Computed values

When Pt3PdGeSi3 [Pm] is calculated with PET-MAD-S 1.6 (machine-learned potential), the lowest zone-center optical phonon frequency (negative if imaginary) is 37.77 cm-1.
When orthorhombic TaSbO5 [Cmcm, orthorhombic] (pressurized to 1.5 GPa) is calculated with HSE06@PBE, the calculated band gap is 2.90 eV.
When trigonal Ga2InAlSb4 [P3m1, trigonal] is calculated with MS2, the calculated band gap is 0.00 eV.
When Rh6PbGe [P-6m2] is calculated with PBE, the unit-cell parameter a is 5.642 Å, the lattice constant c is 4.462 Å, the D_calc is 12.11 g/cc and the mean nearest-neighbour (NN) spacing is 2.736 Å.
We ran PBE+D3(BJ) on α-Bi2SeO5 [Aem2, orthorhombic] and found that its distance from Se to its farthest first-shell neighbor is 1.748 Å.
When trigonal Cu4AlGa3O8 [P-3m1, trigonal] (under biaxial strain of +1.2% in the (0001) plane) is calculated with PBE, the unit-cell parameter a is 3.021 Å, the lattice constant c is 22.97 Å, the D_calc is 5.654 g/cc, the mean nearest-neighbour (NN) spacing is 1.907 Å, the shortest Ga–X distance (X in the first shell) is 2.020 Å and the distance from Ga to its farthest first-shell neighbor is 2.020 Å.
We ran PBE on trigonal Mg5ZnO6 [P31m, trigonal] (pressurized to 20 GPa) and found that its V/N is 10.1 Å^3/atom.
When tetragonal Sr2HfSnO6 [I4/m, tetragonal] is calculated with r2SCAN, the calculated band gap is 4.59 eV.
We ran HSE06@PBE on monoclinic HfO2 [P2_1/c, monoclinic] (uniaxial ε_[010] = +2%, ε⊥ = 0) and found that its calculated Eg (direct) is 5.895 eV. In the lab, unstrained HfO2 (monoclinic, P21/c) shows a smallest direct gap of 5.61 eV (powder, 300 K, diffuse reflectance).
We ran PBEsol on orthorhombic CaAl2HfO6 [Imm2, orthorhombic] (under uniaxial strain of -1.2% in the [100] direction) and found that its calculated Eg (direct) is 4.184 eV.
We ran r2SCAN on Ti4GaC2Bi [P-6m2] (+1.5% uniaxial strain along [0001], other dimensions held) and found that its mean density of states in a window of roughly ±0.2 eV centred on EF is 0.456 states/eV per atom.
We ran MACE-MPA-0 (machine-learned potential) on orthorhombic BaCa2Sb2 [Cmc2_1, orthorhombic] (remark: without LO-TO splitting) and found that its highest Γ-point phonon frequency is 207 cm-1.
When rhombohedral In3GaSb4 [R3m, rhombohedral] is calculated with PBE (remark: doubtful: it includes the strain energy of another functional's geometry), the formation enthalpy is -0.11 eV atom⁻¹.
When rhombohedral CdTiPAs [R3m, rhombohedral] (under biaxial strain of +2% in the (0001) plane) is calculated with GW (G0W0@PBE), the calculated band gap is 1.37 eV.
When trigonal V6PN2 [P312, trigonal] is calculated with PET-OMAD-S (machine-learned potential), the bulk modulus B0 is 222 GPa.
We ran PET-OMAD-S (machine-learned potential) on GaAlNAs [P3m1] and found that its lowest zone-center optical phonon frequency (negative if imaginary) is 96.93 cm-1.